Simulation summary

Q: What does r²SCAN give for HgZn3STe3 (R3m)?
A: The volume per atom is 27.8 Å^3/atom.

Q: What does vdW-DF3-opt1 give for lithium copper arsenide (Li₂CuAs) (P6₃/mmc, #194)?
A: The electronic density of states near the Fermi level (within about 0.2 eV) is 0.081 states/eV per atom.

Experiment gives InGaP2 (alloy, F-43m) a highest zone-centre phonon of 372 cm⁻¹ (infrared transmission).
Task: estimate the r²SCAN result for indium gallium phosphide (InGaP₂) (R3m, #160) (remark: without LO-TO splitting).
Answer: ω_max(Γ) 372 1/cm

Task: estimate the HSE result for Fr₆S₂IBr (P6̄m2, #187) (remark: doubtful).
Answer: hole effective mass (harmonic mean over directions) 5.137 mₑ

In the lab, unstrained NiFe (P4/mmm) shows a volume of 11.49 Å³/atom (diffraction).
Task: estimate the EAM (force field) result for L10 NiFe (+1% biaxial strain in the (110) plane).
Answer: volume per atom 10.4 Å^3/atom

Q: What does GGA-PBEsol give for the Mg-Y-Au-Cu compound MgYAuCu (F4̄3m, #216)?
A: The C44 is 21.14 GPa, the ħω_p (directional average) is 5.720 eV, the directionally averaged resistivity–mean free path product is 9.948 10⁻¹⁶ Ω m², the Poisson's ratio (Hill) is 0.388, the longitudinal sound velocity v_l (polycrystalline) is 3.736 km/s and the S-wave velocity of the polycrystalline material is 1.596 km/s.

Q: What does r²SCAN give for BaMnGe (P4/nmm) (-2% biaxial strain in the (100) plane)?
A: The avg. NN distance r_NN is 2.856 angstrom, the shortest Ba–X distance (X in the first shell) is 3.410 angstrom, the maximum first-shell Ba–neighbour separation r_max is 3.660 angstrom and the out-of-plane strain normal to (100) is 0.083 %.

Q: What does PBE0 give for the Rb-Pt compound Rb₂Pt (Fm3̄m, #225)?
A: The calculated E_g is 2.99 eV.

Task: estimate the HSE result for Ba₂N₂H (C2/c, #15).
Answer: electronic density of states near the Fermi level (within about 0.2 eV) 0.141 states/eV per atom, G_Hill 18.80 GPa, modulus of elasticity (Hill average) 47.15 GPa, Poisson's ratio (Hill) 0.254, longitudinal sound velocity v_l (polycrystalline) 3.430 km/s and S-wave velocity of the polycrystalline material 1.969 km/s

Q: What does WC give for Sn₃C₂Si₃ (P3m1, #156)?
A: The heat of formation is 0.20 eV per atom.

Q: What does r²SCAN give for TaW5Ti2 (I4/mmm)?
A: The phonon contribution to the basal-plane electrical resistivity at room temperature is 12.85 μΩ-cm, the c-axis ρ_e-ph at room temperature is 12.69 μΩ-cm, the electron-phonon coupling constant λ is 0.647 and the electron mean free path (EMFP) at room temperature is 5.017 nm.

Q: What does HSE give for monoclinic InTaO₄ (+1% biaxial strain in the (001) plane, other dimensions held)?
A: The lowest ω_opt(Γ) (< 0 if imaginary) is 105.7 1/cm.

Q: What does optB88-vdW give for calcium hafnium sulfide (Ca₆HfS₈) (Fm3̄m, #225)?
A: The heat of formation is -2.31 eV per atom.

Task: estimate the r²SCAN result for CdZn₄S₃Te₂ (R3m, #160) (+1.5% biaxial strain in the (11-20) plane, other dimensions held).
Answer: ΔE vs. the undeformed cell 4.698 meV atom⁻¹ and half-trace of the in-plane stress tensor (compression negative) 2.001 GPa

Task: estimate the HSE result for strontium magnesium zirconium nitride (Sr₂MgZr₃N₆) (C2/m, #12).
Answer: calculated E_g 1.53 eV

Task: estimate the optB86b-vdW result for Y6Co4NiPd (I4/mmm) (remark: doubtful: it includes the strain energy of another functional's geometry).
Answer: heat of formation -0.32 eV per atom

Task: estimate the HSE result for cesium niobium oxide (CsNbO₃) (R3m, #160).
Answer: calculated minimum direct energy gap 4.690 eV

Task: estimate the LDA result for KCl2F (P4/mmm).
Answer: heat of formation -1.61 eV per atom

Q: What does AM05 give for the Nb-Co compound Nb₂Co (I4/mcm, #140)?
A: The volume per atom is 15.1 Å^3/atom.

Q: What does GGA-PBEsol give for magnesium silver tin sulfide (MgAg₂SnS₄) (P4̄2m, #111)?
A: The heat of formation is -0.54 eV per atom.

Q: What does GGA-PBEsol give for hafnium germanide (HfGe₂) (Cmcm, #63)?
A: The electronic density of states near the Fermi level (within about 0.2 eV) is 0.267 states/eV per atom.

Task: estimate the GGA-PBEsol result for TaV2CN2 (Cm).
Answer: electronic density of states near the Fermi level (within about 0.2 eV) 0.601 states/eV per atom, G_Hill 208.9 GPa, modulus of elasticity (Hill average) 518.0 GPa, ħω_p (directional average) 3.330 eV, directionally averaged resistivity–mean free path product 12.17 10⁻¹⁶ Ω m² and Poisson's ratio (Hill) 0.240

Q: What does SCAN+rVV10 give for Zr4S3Se2Te3 (P3m1) (on the lattice of Mo4S3Se2Te3)?
A: The calculated E_g is 0.00 eV.

Q: What does r²SCAN give for BaGaSi (P-6m2) (on the lattice of BaCuSi)?
A: The room-temperature resistivity is 76.8 μΩ-cm.

Q: What does HSE give for Sc₂SbSe (R3m, #160) (remark: doubtful: it includes the strain energy of another functional's geometry)?
A: The heat of formation is -1.33 eV per atom.

In experiments on unstrained LaScO3 (Pnma), the band gap is 6.0 eV (onset of optical conductivity).
Task: estimate the WC result for LaScO3 (P-6m2) (on the lattice of LaYO3).
Answer: calculated minimum direct energy gap 1.865 eV

Q: What does GGA-PBEsol give for palladium indium fluoride (Pd₂InF₈) (C2/m, #12)?
A: The lowest ω_opt(Γ) (< 0 if imaginary) is 55.73 1/cm.

Q: What does r2SCAN+D4 give for NaAuS (Cmcm)?
A: The hole effective mass (harmonic mean over directions) is 0.796 mₑ.

Q: What does HSE give for gallium aluminum phosphide (GaAl₂P₃) (I4̄m2, #119) (at 2 GPa)?
A: The calculated minimum direct energy gap is 2.612 eV.

Q: What does HSE give for BeCu2Br4 (I-42m)?
A: The calculated minimum direct energy gap is 3.616 eV.

Task: estimate the LDA result for In₂Al₂SbAs₃ (Cm, #8).
Answer: hole effective mass (harmonic mean over directions) 0.096 mₑ

Q: What does revM06 give for K₂SeS (P6₃mc, #186) (+4.5% biaxial strain in the (0001) plane, other dimensions held)?
A: The calculated E_g is 3.83 eV.